Computed values

[vdW-DF3-opt2] RbC8 (space group Fddd): lattice constant a = 4.959 Å, lattice constant b = 8.590 Å, lattice constant c = 22.398 Å; vs measured: a = 4.926, b = 8.532, c = 22.471 Å (X-ray diffraction, on the paper's own axes)